Calculated properties

CuTlSn2P4 in I-4
functional: GGA-PBEsol
formation energy from the elements: -0.03 eV per atom

rock-salt yttrium(III) nitride in Fm-3m, -4.5% [110] uniaxial strain
functional: GGA-PBE
cell volume per atom: 14.3 Å3/atom
measured: unstrained YN (Fm-3m): volume = 14.65 Å³/atom (diffraction)

BaSrZrTiO6 in F-43m
functional: MACE-MPA-0 (machine-learned potential)
formation energy from the elements: -3.31 eV per atom

Au2CuSn in P3m1
functional: GGA-PBEsol
remark: doubtful: it includes the strain energy of another functional's geometry
formation energy from the elements: 0.15 eV per atom

Ga2TeS in P-6m2, +1.5% biaxial strain in the (0001) plane
functional: r2SCAN+rVV10
elastic strain energy: 3.846 meV atom⁻¹
⟨σ_∥⟩ (tension positive): 1.618 GPa

HfPtSe4 in P2/m, (100) plane strained biaxially by +2%
functional: PET-OMat-S+D3(BJ) (machine-learned potential)
elastic strain energy: 6.084 meV atom⁻¹
⟨σ_∥⟩ (tension positive): 2.127 GPa

Sn5MgO6 in P4mm, +0.8% biaxial strain in the (001) plane
functional: PBE0@PBE
calculated smallest direct gap: 2.689 eV

Zr4Nb2C3N3 in P3m1
functional: GGA-PBE
electronic DOS in a window of about ±0.4 eV centered on the Fermi energy: 0.301 states/eV per atom

Nd2NiO4 in I4/mmm, (110) plane strained biaxially by +1%
functional: rigid-ion Morse (force field)
elastic strain energy: 2.273 meV atom⁻¹
⟨σ_∥⟩ (tension positive): 2.543 GPa

vanadium(IV) selenide (VSe2) in P-3m1
functional: LDA (VWN)
remark: not the ground state
electronic DOS in a window of about ±0.2 eV centered on the Fermi energy: 0.787 states/eV per atom
average v_F: 3.116 10⁵ m/s
maximum local spin moment: 0.000 μB

MnGaSe2I in P2/m
functional: DFT-LDA
remark: not the ground state
magnetic moment: 0.86 μB/atom

Ge2InSbTe5 in P3m1, +1.6% [1-100] uniaxial strain
functional: r2SCAN+rVV10
lattice parameter along the a axis: 4.253 angstrom
c: 17.31 angstrom
ρ_calc: 6.309 g cm⁻³
nearest-neighbor distance averaged over all atoms: 2.900 angstrom
shortest In–neighbor distance in the first coordination shell: 2.895 angstrom
maximum first-shell bond length around indium: 3.139 angstrom
measured: unstrained Ge2InSbTe5 (trigonal, P-3m1): density = 6.4356 g/cm³ (X-ray density from lattice parameters)

tetragonal SrHfO3 in I4/mcm
functional: GGA-PBE
softest optical mode frequency at q = 0 (negative if unstable): -76.46 cm^-1
mean high-frequency relative permittivity: 4.369
zero-frequency electronic refractive index (directional average): 2.090
linear birefringence (e-ray index minus o-ray index): 0.030

SiO2 in Ima2, -0.8% biaxial strain in the (001) plane
functional: GGA-PBEsol
ρ_calc: 1.859 g cm⁻³
nearest-neighbor distance averaged over all atoms: 1.614 angstrom
shortest Si–neighbor distance in the first coordination shell: 1.607 angstrom
maximum first-shell bond length around silicon: 1.624 angstrom
measured: unstrained SiO2 (hexagonal): density = 2650 kg/m³, or 2.65 g/cm³ (298 K)

SrPbTi2O6 in Fm-3m
functional: GGA-PBEsol
remark: doubtful
harmonic average of the effective mass of holes over crystal directions: 1.361 m0

In2SeS in R3m
functional: PBE+D3(BJ)
harmonic average of the effective mass of holes over crystal directions: 0.211 m0
Voigt–Reuss–Hill shear modulus: 15.96 GPa
aggregate Young's modulus Y (VRH): 40.30 GPa
C11: 69.56 GPa
C12: 22.40 GPa

CrTaS4 in P-6m2
functional: GGA-PBE
remark: doubtful: it includes the strain energy of another functional's geometry
formation energy from the elements: -0.80 eV per atom

L12 Pd3Fe
functional: GGA-PBEsol
electronic DOS in a window of about ±0.2 eV centered on the Fermi energy: 0.901 states/eV per atom
average v_F: 2.964 10⁵ m/s
spin polarisation of the electronic states near the Fermi level: -46.17 %
maximum local spin moment: 3.247 μB
measured: ordered moment = 2.73 μB (ordered AuCu3 type, for Fe)

HfSnS2Se2 in P2/m, (100) plane strained biaxially by +0.5%
functional: PBE+D3(BJ)
maximum first-shell bond length around hafnium: 2.725 angstrom
lattice strain perpendicular to the (100) planes: -0.449 %

Ca3SiO in Imma, (001) plane strained biaxially by -2%
functional: GGA-PBE
elastic strain energy: 7.581 meV atom⁻¹
⟨σ_∥⟩ (tension positive): -2.846 GPa

In2GaSb3 in Imm2
functional: PET-OMat-S (machine-learned potential)
cell volume per atom: 34.3 Å3/atom

Ti2Ni in Fd-3m, at 3 GPa
functional: AM05
remark: doubtful: the average over energy may be far from the value at the Fermi level itself, and can even change the other way
electronic DOS in a window of about ±0.4 eV centered on the Fermi energy: 1.460 states/eV per atom

W2Mo5 in C2/m
functional: SevenNet-l3i5 (machine-learned potential)
cell volume per atom: 16.0 Å3/atom

Ga4PAs2Sb in Amm2
functional: SevenNet-l3i5+D3(BJ) (machine-learned potential)
softest optical mode frequency at q = 0 (negative if unstable): 55.68 cm^-1